DFT results

Experiment gives YAs (Fm-3m) a volume of 24.21 Å³/atom (diffraction). When B1 YAs is calculated with r²SCAN, the V/N is 24.7 Å³ per atom.
When TaWSe₂Te₂ (P6̄m2, #187) is calculated with rev-vdW-DF2, the V/N is 23.6 Å³ per atom.
When CdZnSc₄O₈ (F4̄3m, #216) is calculated with PET-OMAD-S+D3(BJ) (machine-learned potential), the V/N is 12.1 Å³ per atom.
As measured, MnTiO3 (R-3) has a volume of 10.89 Å³/atom (diffraction). When MnTiO₃-II is calculated with PBEsol, the V/N is 10.4 Å³ per atom.